Calculations on La2Pt3Zn3 (space group Amm2) with PBEsol yield a volume of 19.6 Å³/atom.
Calculations on CuAuLi8 (space group I41/a) (+1% biaxial strain in the (001) plane) with PBEsol yield a volume of 16.0 Å³/atom.
Calculations on V3Co2Pt (space group P4/mmm) with MS-PBEl yield a volume of 12.3 Å³/atom.
Calculations on TiIr2Al (space group Fm-3m) with HSE06 yield a volume of 14.2 Å³/atom.
Calculations on Fe4GaAl5 (space group P4/mmm) (no spin) with PBEsol yield a volume of 12.2 Å³/atom.
Calculations on MgVF6 (space group C2/m) (+1% biaxial strain in the (100) plane) with HSE06 yield a volume of 14.4 Å³/atom.
Calculations on A15 V3Ga (space group Pm-3n) with r²SCAN yield a volume of 13.5 Å³/atom.
With r²SCAN+rVV10, we obtain for PdSiS2Se (space group C2/m) a volume of 21.7 Å³/atom.
With PBEsol, we obtain for cubic perovskite samarium nickelate a volume of 10.4 Å³/atom. In the lab, SmNiO3 (Pnma) shows a volume of 10.96 Å³/atom (diffraction).
With PET-OMat-S (machine-learned potential), we obtain for VMoNi14 (space group Imm2) a volume of 11.1 Å³/atom.
Calculations on Ca5Au4Mg (space group P4/mmm) (-1.2% uniaxial strain along [001]) with r²SCAN yield a volume of 24.9 Å³/atom.
With PBEsol, we obtain for AgHg2GaTe4 (space group I-42m) (-2.25% biaxial strain in the (001) plane) a volume of 31.7 Å³/atom.